Computed values

## orthorhombic TaNbN2 (Imm2), +2.4% (001) biaxial strain
DFT-PBE results
density of states within about 0.2 eV of the Fermi energy: 0.053 states/eV per atom
energy difference ΔE with respect to the unstrained lattice: 27.68 meV atom⁻¹
mean in-plane stress (negative in compression): 16.41 GPa

## tetragonal HfSi2 (I4/mmm)
DFT-r2SCAN results
formation energy per atom: -0.28 eV per atom

## ZrS2, 2D slab
DFT (LDA) results
EA: 5.53 eV

## SnGeN2 (Ima2), +0.5% biaxial strain in the (001) plane
DFT-PBEsol results
maximum distance from Sn to its first-shell neighbors: 2.257 Å
strain along the (001) plane normal: -0.222 %

## ScYAl2O6 (R32)
DFT-PBEsol results
calculated min. direct gap: 4.070 eV

## orthorhombic NaAsF4 (Cmmm)
PET-MAD-S 1.6 (machine-learned potential) results
lowest Γ-point phonon frequency excluding acoustic modes (imaginary reported as negative): -315.8 1/cm

## B2 AlPd
DFT-PBEsol results
mean atomic volume: 14.1 Å³ per atom

## cubic perovskite PbSnO3
DFT-PBEsol results
mean atomic volume: 13.4 Å³ per atom
experimental value: PbSnO3 (Fd-3m): volume 15.39 Å³/atom (diffraction)

## trigonal CsAu3AsCl (P3m1), with the lattice vectors of CsAu3PCl
DFT-PBE results
remark: without LO-TO splitting
highest-frequency Γ mode without LO–TO splitting: 251 1/cm

## alpha-Fe
DFT-r2SCAN results
magnetization M: 2.62 μB/atom
experimental value: saturation moment per atom 2.2 μB (bcc)

## hexagonal Pb3C2Ge (P63mc)
DFT-PBE results
mean atomic volume: 24.4 Å³ per atom

## Nb2SeS (P-6m2)
DFT-PBE results
formation energy per atom: -0.77 eV per atom